Q: What does HSEsol give for ScGe₂SbTe₅ (P3m1, #156) (ε_biax = -1.5% in the (0001) plane)?
A: The calculated band gap is 0.66 eV.

Task: estimate the HSE06@PBE result for a sheet of SrBi2O4 (-0.75% biaxial strain in its plane).
Answer: calculated band gap 4.07 eV

Task: estimate the LDA result for Y₂Sc₃N₅ (R3̄m, #166) (ε_biax = -2.25% in the (101̄0) plane).
Answer: calculated band gap 0.00 eV

Q: What does rSCAN give for Re2STe3 (P3m1)?
A: The calculated band gap is 0.00 eV.

Q: What does HSE06@PBE give for PtPdSe4 (P21/c)?
A: The calculated band gap is 0.69 eV.

Experimentally, unstrained GaSe (P-6m2) has a band gap of 1.99 eV (band-edge photoluminescence peak).
Q: What does HSE06@PBE give for 2H ε-GaSe (+2.4% [112̄0] uniaxial strain, lateral dimensions fixed)?
A: The calculated band gap is 1.26 eV.

Q: What does HSE06@PBE give for MgCdSe₂ (P3m1, #156) (keeping the MgZnSe₂ lattice)?
A: The calculated band gap is 2.67 eV.

Q: What does GW (G0W0 from PBEsol) give for Ga₂AlP₃ (I4̄m2, #119) (ε_biax = -1.6% in the (001) plane)?
A: The calculated band gap is 2.15 eV.

Task: estimate the GW (G0W0 from PBEsol) result for InGaAl2N4 (Pm).
Answer: calculated band gap 2.79 eV

Q: What does HSEsol give for GeSi₂C₃ (P6₃mc, #186)?
A: The calculated band gap is 2.76 eV.

Experimentally, KF (Fm-3m) at ambient pressure has a band gap of 10.9 eV.
Task: estimate the PBEsol result for carobbiite (KF) (under 10 GPa pressure).
Answer: calculated band gap 7.21 eV

Task: estimate the LAK result for NbTi₃O₈ (C2/m, #12) (+2.4% biaxial strain in (001), no Poisson relaxation).
Answer: calculated band gap 0.00 eV

Task: estimate the HSE06@PBE result for Mg5Cd3Te8 (P222).
Answer: calculated band gap 2.47 eV

Q: What does PBE0@PBE give for YGaAl₄N₆ (Cm, #8)?
A: The calculated band gap is 4.65 eV.

Task: estimate the r2SCAN+rVV10 result for Mn₂Fe₂PtNi₅ (P4mm, #99) ([001] axis strained uniaxially by -1%).
Answer: calculated band gap 0.00 eV

Task: estimate the HSE06@PBE result for SnGeSSe (Pm, #6) (strained +0.75% in shear between [010] and [100]).
Answer: calculated band gap 0.96 eV

Task: estimate the PBE0@PBE result for Ba₂SrZr₂SnO₉ (P3m1, #156).
Answer: calculated band gap 6.51 eV

Task: estimate the WC result for Na₃BrI₂ (P3̄m1, #164).
Answer: calculated band gap 3.51 eV

Task: estimate the LDA result for SrPbSnTiO₆ (I4̄, #82) (+1.5% biaxial strain in (100), no Poisson relaxation).
Answer: calculated band gap 2.71 eV

Measurements on TiO2 (phase not stated) find a band gap of 3.2 eV.
Task: estimate the AM05 result for fluorite TiO₂ (Fm3̄m, #225).
Answer: calculated band gap 1.05 eV

When unstrained LaCo2B2 (I4/mmm) is measured, the band gap is 0 eV (metallic, no gap).
Task: estimate the LDA result for LaCo2B2 (I4/mmm) (+1.6% biaxial strain in the (001) plane).
Answer: calculated band gap 0.00 eV

Q: What does PBEsol give for PtPd₂NiSi₄ (Pm, #6) (+1.5% biaxial strain in (001), no Poisson relaxation)?
A: The calculated band gap is 0.00 eV.

Q: What does HSE06+D3(BJ) give for CsKBr2 (P-3m1) (+0.75% biaxial strain in the (0001) plane)?
A: The calculated band gap is 5.55 eV.

Task: estimate the RPBE result for otavite (CdCO₃) (R3̄c, #167).
Answer: calculated band gap 3.12 eV

Q: What does PBEsol give for SnSi7Ge8 (P-4m2) (at 2 GPa) (remark: doubtful: the gap is so narrow that the bands may be crossed or inverted)?
A: The calculated band gap is 0.14 eV.

Q: What does HSE06@PBE give for Y₂TaNbO₈ (P2, #3) (under 12 GPa pressure) (remark: doubtful: the step to a band edge, which was taken from another method's bands, may not hold here)?
A: The calculated band gap is 5.56 eV.

Task: estimate the SCAN result for YTlGe (Cmcm, #63).
Answer: calculated band gap 0.00 eV

Experiment gives NaNbO3 (Pbcm) a band gap of 3.26 eV.
Q: What does HSE06@PBE give for NaNbO₃ (R3m, #160)?
A: The calculated band gap is 4.22 eV.

Q: What does r2SCAN give for Au₂AsPO₈ (C2, #5) (ε_biax = +1.5% in the (001) plane)?
A: The calculated band gap is 2.02 eV.

Task: estimate the PBE0 result for Ge₃N₄ (P31c, #159) (ε_biax = +1.5% in the (0001) plane).
Answer: calculated band gap 4.28 eV

Task: estimate the HSE06 result for SnSi2Ge3 (I-4m2) (+2% biaxial strain in the (001) plane).
Answer: calculated band gap 0.60 eV

Task: estimate the AM05+U result for SnSi₂O₆ (C222, #21) (keeping the GeSi₂O₆ lattice).
Answer: calculated band gap 3.55 eV